DFT results

DFT (PBEsol) predicts that trigonal ordered In₀.₅Ga₀.₅P [P3m1, trigonal] (-4.5% biaxial strain in the (0001) plane) has a strain energy of 50.09 meV per atom and an avg. in-plane stress (+ = tension) of -8.285 GPa.
optB88-vdW gives cubic Co₄InNiSe₈ [F4̄3m, cubic] (remark: doubtful: it includes the strain energy of another functional's geometry) a ΔHf of -0.30 eV/atom.
hybrid DFT (HSE06) gives tetragonal CuF₂LiPb₂S₂ [P4̄m2, tetragonal] an effective mass of electrons of 0.37 m_e.
SevenNet-0 (machine-learned potential) predicts that cubic Cu₆O₈Si [F4̄3m, cubic] (remark: without LO-TO splitting) has an ω_max(Γ) of 795 cm-1.
DFT (PBEsol) gives monoclinic Co₂Ni₃Pd₂ [C2/m, monoclinic] a theoretical VBM–CBM gap of 0.00 eV.
rMS-RPBEl predicts that ZrW2MoC4 [C2/m] (remark: doubtful: it includes the strain energy of another functional's geometry) has a ΔHf of -0.08 eV/atom.
PET-OMat-S (machine-learned potential) gives rhombohedral Ca₃InNi₈ [R3m, rhombohedral] a wavenumber of the lowest-lying optical phonon at the Brillouin zone centre (negative if imaginary) of 85.94 cm-1.
DFT (r2SCAN) predicts that hexagonal Li₂O₄PbSn [P6̄m2, hexagonal] has a theoretical VBM–CBM gap of 0.00 eV.
As measured, unstrained Fe3Al (Fe3Al-type ordered, Fm-3m) has a magnetic anisotropy constant of -0.008 MJ/m³ (298 K, K1, annealed, ordered). As measured, unstrained Fe3Al (ordered bcc, Fm-3m) has an ordered moment of 2.14 μB (for Fe, Fe site with eight Fe neighbours). DFT (PBEsol) predicts that Fe3Al [Fm-3m] (-1% biaxial strain in the (111) plane) has a density of states within about 0.2 eV of the Fermi energy of 0.904 states/eV per atom, an avg. Fermi velocity vF of 2.309 10⁵ m/s, a spin polarization ratio near the Fermi energy of -27.90 %, a maximum spin magnetic moment on a single atom of 2.273 Bohr magnetons, an E_MAE (easy axis > 0) of 0.015 meV per atom and a Ku of 0.212 MJ/m³.
PET-OMat-S (machine-learned potential) gives monoclinic Ni₃Pt₄W₂ [C2/m, monoclinic] a ΔHf of -0.26 eV/atom.
PET-OMAD-S+D3(BJ) (machine-learned potential) gives CuAu-ordered GaP₀.₅As₀.₅ a V/N of 20.7 Å3/atom.
hybrid DFT (HSE06) gives tetragonal AuCs₂K₃O₂Te [P4̄m2, tetragonal] a V/N of 34.2 Å3/atom.
hybrid DFT (HSE06) predicts that Ta3MnO8 [Cm] (remark: not the ground state) has a density of states within about 0.4 eV of the Fermi energy of 0.129 states/eV per atom, a spin polarization ratio near the Fermi energy of -0.48 % and a maximum spin magnetic moment on a single atom of 4.230 Bohr magnetons.
MS-B86bl gives NdIrAs [I41md] a magnetization M of 1.08 μB per atom.
Measurements on CdS (wurtzite, P63mc) find a band gap of 2.42 eV (at Γ). revM11 predicts that NaCl-type CdS has a theoretical VBM–CBM gap of 5.73 eV.
PET-OMAD-S (machine-learned potential) gives In2Ga5P6Sb [R3m] (+0.75% biaxial strain in the (0001) plane) a V/N of 23.0 Å3/atom.
DFT (PBEsol) gives a 2D form of Mo₂ReS₈W (+2% uniaxial strain along a shortest lattice vector, other dimensions held) a WF of 4.06 eV.
PET-OMat-S (machine-learned potential) gives monoclinic HfNbO₄ [C2/m, monoclinic] a V/N of 14.2 Å3/atom.
DFT (PBEsol) gives trigonal S₂Se₄V₂W [P3m1, trigonal] (+4.5% shear strain between [11-20] and [1-100]) a density of states within about 0.2 eV of the Fermi energy of 0.335 states/eV per atom, a spin polarization ratio near the Fermi energy of -5.80 % and a maximum spin magnetic moment on a single atom of 0.746 Bohr magnetons.
Experiment gives Ni2Si (anti-PbCl2 type, low-temperature form, Pnma) a formation enthalpy of -132 kJ/mol (298 K). DFT (r2SCAN) gives theta-Ni2Si [P63/mmc] a ΔHf of -0.49 eV/atom.
PET-OMAD-S (machine-learned potential) gives tetragonal AgAl₄Ca₂Pd₃ [P4̄m2, tetragonal] a V/N of 18.9 Å3/atom.
BEEF-vdW gives tetragonal AuCd₂Co₂RhTa₂ [P4̄m2, tetragonal] (+3% biaxial strain in the (110) plane, other dimensions held) a density of states within about 0.4 eV of the Fermi energy of 0.653 states/eV per atom, a spin polarization ratio near the Fermi energy of -1.15 % and a maximum spin magnetic moment on a single atom of 1.214 Bohr magnetons.
DFT (PBEsol) gives MnFe2PtPd2 [C2/m] a theoretical VBM–CBM gap of 0.00 eV.
DD-r2SCANH predicts that monoclinic CCl₃F₃Ge [C2/m, monoclinic] (+3% uniaxial strain along [100]) has a theoretical lowest direct bandgap of 9.389 eV.
rMS-RPBEl predicts that tetragonal BrCs₂F₆Fe [I4/mmm, tetragonal] (+2.4% uniaxial strain along [110], other dimensions held) has a magnetization M of 0.30 μB per atom.
DFT (PBEsol) predicts that trigonal Pd₃S₈V₂ [P3̄m1, trigonal] (remark: doubtful: it includes the strain energy of another functional's geometry) has a ΔHf of -0.59 eV/atom.
PET-OMat-S (machine-learned potential) predicts that LiTiRhPb [F-43m] (on the lattice of LiZrRhPb) has a longitudinal acoustic velocity (polycrystalline average) of 3.717 km/s, a transverse sound velocity vt of the polycrystalline aggregate of 1.787 km/s and an elastic-constant Debye temperature TD of 229.6 K.
DFT (r2SCAN) predicts that tetragonal BaCsFTe [P4/nmm, tetragonal] has an effective mass of electrons of 0.78 m_e.
MEAM (force field) predicts that cubic Cr₃Ni [Pm3̄n, cubic] (-1% biaxial strain in the (001) plane) has a strain energy of 3.932 meV per atom and an avg. in-plane stress (+ = tension) of -5.343 GPa.
DFT (r2SCAN) predicts that triclinic CrNi₂S₄ [P1̄, triclinic] (remark: not the ground state; doubtful: it includes the strain energy of another functional's geometry) has a ΔHf of -0.58 eV/atom.
Experiment gives Cu2O (Pn-3m) a volume of 12.97 Å³/atom (diffraction). DFT (PBEsol) predicts that Cu2O [Pn-3m] has a V/N of 12.5 Å3/atom.
WC gives hexagonal C₂Hf₄InSb [P6̄m2, hexagonal] a theoretical VBM–CBM gap of 0.00 eV.